When Ge8Se3Te5 [Cm] (+3% biaxial strain in the (001) plane) is calculated with r2SCAN, the average volume per atom is 27 Å3/atom.
When Hf3SSe3Te4Zr [Cm, #8] (uniaxial strain ε = +0.8% along [010]) is calculated with PBE+D3(BJ), the average volume per atom is 26 Å3/atom.
We ran PET-OMAD-S (machine-learned potential) on InN [F-43m] and found that its average volume per atom is 16 Å3/atom. In the lab, InN (P63mc) shows a volume of 15.39 Å³/atom (diffraction).
We ran rev-vdW-DF2 on WMo3Se8 [Pmm2] and found that its average volume per atom is 21 Å3/atom.
When MgZnO2 [Pmn21] is calculated with MACE-MPA-0 (machine-learned potential), the average volume per atom is 13 Å3/atom.
We ran r2SCAN+rVV10 on Eu3O4Sr [Pm-3m, #221] and found that its average volume per atom is 16 Å3/atom.
We ran PET-OMAD-S (machine-learned potential) on CuPt-ordered AsGa2P [R3m, #160] and found that its average volume per atom is 21 Å3/atom.
When wurtzite AlN [P63mc] (+0.5% uniaxial strain along [1-100]) is calculated with PET-OMAD-S (machine-learned potential), the average volume per atom is 10 Å3/atom. In experiments on unstrained AlN (P63mc), the volume is 10.43 Å³/atom (diffraction).
When Hg4S3Te5Zn4 [P3m1, #156] is calculated with PET-MAD-S 1.6+D3(BJ) (machine-learned potential), the average volume per atom is 28 Å3/atom.
When hcp Ni [P63/mmc, #194] is calculated with PBE, the average volume per atom is 11 Å3/atom. Measurements on Ni (Fm-3m) find a volume of 10.94 Å³/atom (diffraction).
We ran r2SCAN on SSn2Te [P4/nmm, #129] (at p = 3 GPa) and found that its average volume per atom is 27 Å3/atom.
When CoNiPt2 [I-4m2, #119] is calculated with PBEsol, the average volume per atom is 13 Å3/atom.
We ran PBE on HfGeO4 [Cmmm] (+1.5% biaxial strain in the (001) plane) and found that its average volume per atom is 12 Å3/atom. Experimentally, unstrained HfGeO4 (I41/a) has a volume of 10.34 Å³/atom (diffraction).
When AlNbO4 [P-4m2, #115] is calculated with PET-OMat-S (machine-learned potential), the average volume per atom is 10 Å3/atom.
When NiRuSi4 [R-3m, #166] is calculated with r2SCAN, the average volume per atom is 14 Å3/atom.
We ran LDA on NbW [Cmmm, #65] and found that its average volume per atom is 16 Å3/atom.
We ran SCAN on Cr3N5TaV [Cm, #8] (uniaxial strain ε = +2.4% along [010]) and found that its average volume per atom is 9 Å3/atom.
We ran SevenNet-0 (machine-learned potential) on O3-CoLiO2 and found that its average volume per atom is 8 Å3/atom. In experiments on it, the volume is 8.04 Å³/atom (298 K, diffraction).
We ran MACE-MPA-0 (machine-learned potential) on N7NbZr6 [R-3m, #166] ((0001)-plane biaxial strain: -1.5%) and found that its average volume per atom is 12 Å3/atom.
When NbN [I41md] is calculated with PBEsol, the average volume per atom is 11 Å3/atom. When NbN (Fm-3m) is measured, the volume is 10.50 Å³/atom (diffraction).
We ran EAM (force field) on Ag2Co3Cu [P3m1, #156] ((0001)-plane biaxial strain: +1.6%) and found that its average volume per atom is 14 Å3/atom.
When O5RuW [I4mm, #107] is calculated with PET-OMat-S (machine-learned potential), the average volume per atom is 17 Å3/atom.
We ran PBE on CoFe [Cmmm, #65] and found that its average volume per atom is 11 Å3/atom. In experiments on CoFe (Pm-3m), the volume is 11.66 Å³/atom (diffraction).
When NiPtSi4Ti2 [Pm, #6] ((001)-plane biaxial strain: +0.5%) is calculated with PET-OMat-S (machine-learned potential), the average volume per atom is 15 Å3/atom.
We ran GFN1-xTB (tight binding) on In2GaAlP4 [R3m] (-2.4% uniaxial strain along [11-20]) and found that its average volume per atom is 24 Å3/atom.
When Hf3N6TiZr2 [C2/m, #12] (uniaxial strain ε = +3.6% along [001]) is calculated with PET-OMAD-S (machine-learned potential), the average volume per atom is 11 Å3/atom.
When half-Heusler CoSbTi [F-43m, #216] is calculated with r2SCAN, the average volume per atom is 17 Å3/atom.
We ran vdW-DF-C09 on AgCu2In [F-43m, #216] and found that its average volume per atom is 15 Å3/atom.
We ran PET-OMat-S (machine-learned potential) on Li3SbTe4 [Pmm2] and found that its average volume per atom is 33 Å3/atom.
When NSc [P63/mmc, #194] is calculated with BLYP, the average volume per atom is 14 Å3/atom. In experiments on NSc (Fm-3m), the volume is 11.39 Å³/atom (diffraction).
When SnSTe [P3m1] (+1% uniaxial strain along [0001]) is calculated with r2SCAN+D3(BJ), the average volume per atom is 28 Å3/atom.
We ran WC on cubic SrSnO3 [Pm-3m] and found that its average volume per atom is 14 Å3/atom. In the lab, SrSnO3 (Pnma) shows a volume of 13.13 Å³/atom (diffraction).